K$_{2}$PdBr$_{4}$ (P4/mmm, #123) by HSE06 => calculated least direct gap 2.52 eV [experiment: optical gap = 1.82 eV (single crystal, 8 K, optical absorption)]
Ga$_{4}$TeSe$_{3}$ (P6$_{3}$mc, #186) by HSE06 => calculated least direct gap 1.44 eV
ZnC4N2H14Cl4 (P21/c) by HSE06 => calculated least direct gap 5.43 eV
pyrochlore Lu2V2O7 (Fd-3m) by HSE06 => calculated least direct gap 2.47 eV